Relaxed structures from a DFT study of interstitial As in Sb2Te3 (R-3m)

They can include metastable forms and reference structures, such as a clean host or a free molecule. Learned potentials proposed many of the starting structures, and made any amorphous part.

A periodic cell (AsSb20Te30, charge +3), relaxed in DD-RSH-CAM:
51
Lattice="10.7161 -3.7122 0 -4.2864 2.4748 -10.3073 0 14.8487 0" pbc="T T T"
Te 0.033 2.526 -10.303
Te -4.261 17.285 -10.291
Te -0.062 9.883 -10.235
Te 2.144 13.672 -10.183
Sb 6.485 8.62 -8.659
Sb 4.272 4.828 -8.352
Sb -2.199 8.495 -8.38
Sb 2.062 8.713 -8.389
Sb -2.056 16.142 -8.423
Sb 6.409 1.129 -8.287
Sb 0.011 4.984 -8.282
Sb 4.244 12.369 -8.326
Sb 0.068 12.484 -8.273
Sb 2.154 1.28 -8.187
Te 4.41 7.408 -6.767
Te -2.266 11.092 -6.756
Te 6.477 11.06 -6.791
Te 6.374 3.655 -6.66
Te 4.266 -0.003 -6.56
Te -2.143 3.704 -6.606
Te -0.06 7.473 -6.624
Te 2.1 11.16 -6.618
Te -0.011 14.915 -6.565
Te 2.117 3.772 -6.524
As 6.451 8.647 -5.161
Te 0.029 2.417 -3.784
Te 4.286 2.483 -3.702
Te 8.594 2.475 -3.75
Te 2.157 6.124 -3.746
Te 0.044 9.875 -3.693
Te 2.203 13.559 -3.689
Te 6.486 -1.184 -3.65
Te 4.407 9.946 -3.556
Te 6.384 6.259 -3.516
Te 8.45 9.913 -3.543
Sb -0.009 4.912 -2.124
Sb 8.592 -2.344 -1.96
Sb 2.136 1.195 -2.033
Sb 6.449 1.342 -2.021
Sb 8.62 4.949 -1.982
Sb 2.086 8.563 -2.045
Sb 4.195 4.894 -1.884
Sb 0.077 12.322 -1.925
Sb 4.341 12.525 -1.935
Sb 6.371 8.705 -1.657
Te 0.002 7.362 -0.125
Te 2.204 11.153 -0.076
Te 8.574 -0.001 -0.004
Te 2.11 3.66 -0.004
Te 6.403 3.75 -0.019
Te 8.573 7.424 -0.003

A periodic cell (AsSb20Te30, charge +1), relaxed in DD-RSH-CAM:
51
Lattice="10.7161 -3.7122 0 -4.2864 2.4748 -10.3073 0 14.8487 0" pbc="T T T"
Te 2.144 6.114 -10.265
Te -2.135 6.196 -10.262
Sb -0.026 4.757 -8.489
Sb 4.225 4.953 -8.46
Sb 6.343 8.78 -8.463
Sb 2.13 1.177 -8.362
Sb 6.433 1.229 -8.352
Sb -0.037 12.446 -8.418
Sb 4.207 12.379 -8.4
Sb -2.21 16.048 -8.378
Sb 2.189 8.678 -8.338
Sb -2.248 8.911 -8.324
Te 4.236 -0.039 -6.663
Te 2.141 3.631 -6.733
Te -2.185 3.657 -6.694
Te 6.429 3.735 -6.672
Te 4.274 7.45 -6.701
Te 2.041 11.167 -6.67
Te 6.318 11.178 -6.671
Te -2.344 11.383 -6.696
Te -0.064 14.859 -6.665
Te 0.609 6.908 -6.426
As -1.488 8.254 -5.775
Te -0.073 9.827 -3.76
Te 4.255 9.85 -3.807
Te 8.554 9.899 -3.758
Te 6.398 -1.25 -3.748
Te 0.007 2.49 -3.683
Te 4.293 2.473 -3.656
Te 6.406 6.166 -3.697
Te 2.112 13.644 -3.728
Te 8.549 2.365 -3.59
Te 2.243 6.083 -3.601
Sb 8.525 -2.458 -2.057
Sb 4.238 12.313 -2.127
Sb -0.033 12.487 -2.051
Sb 2.134 1.297 -1.985
Sb 8.548 4.936 -1.971
Sb 2.185 8.628 -2.009
Sb 6.381 8.658 -2.047
Sb 6.363 1.179 -1.947
Sb -0.021 4.911 -1.927
Sb 4.311 4.967 -1.936
Te 4.222 -0.11 -0.06
Te 10.641 3.772 -0.069
Te 4.258 7.461 -0.055
Te 8.446 7.458 -0.088
Te 6.376 11.123 -0.078
Te 2.094 11.151 -0.075
Te 8.545 -0.04 -0.041
Te 10.654 11.117 -0.047

A periodic cell (AsSb20Te30, net moment 1 μB), relaxed in DD-RSH-CAM:
51
Lattice="10.7161 -3.7122 0 -4.2864 2.4748 -10.3073 0 14.8487 0" pbc="T T T"
Te 4.301 2.522 -10.273
Te 6.426 6.237 -10.289
Te 2.134 13.699 -10.27
Sb 6.489 1.098 -8.526
Sb -0.017 4.963 -8.426
Sb -1.993 8.727 -8.388
Sb 6.453 8.72 -8.364
Sb 2.152 8.805 -8.41
Sb 0.014 12.438 -8.352
Sb -2.119 16.038 -8.368
Sb 2.162 1.268 -8.327
Sb 4.282 12.429 -8.305
Sb 4.172 5.109 -8.238
Te -2.123 3.644 -6.752
Te 2.024 3.827 -6.654
Te 0.072 7.521 -6.684
Te 4.166 7.627 -6.662
Te -2.158 11.185 -6.651
Te 4.301 0.093 -6.646
Te 2.114 11.245 -6.613
Te 6.412 11.199 -6.62
Te -0.03 14.897 -6.604
Te 7.226 3.211 -6.513
As 5.149 4.478 -5.803
Te 0.02 9.882 -3.764
Te 2.174 13.619 -3.76
Te 6.462 -1.198 -3.68
Te 0.022 2.507 -3.671
Te 2.142 6.196 -3.671
Te 4.321 9.912 -3.708
Te 8.604 9.947 -3.723
Te 4.318 2.455 -3.643
Te 6.449 6.296 -3.622
Te 8.667 2.484 -3.533
Sb 0.024 12.354 -2.095
Sb 8.598 -2.403 -2.002
Sb 2.137 1.223 -1.978
Sb 4.322 4.993 -1.951
Sb 2.134 8.671 -2.013
Sb 6.494 8.776 -1.965
Sb 4.291 12.397 -2.037
Sb 6.453 1.257 -1.908
Sb 0.05 4.986 -1.883
Sb 8.634 5.005 -1.93
Te 4.271 7.53 -0.058
Te -0.002 14.777 -0.083
Te 4.273 0.014 -0.016
Te 2.157 3.709 -0.032
Te 6.392 3.816 -0.043
Te 8.608 7.526 -0.012
Te 2.138 11.135 -0.049
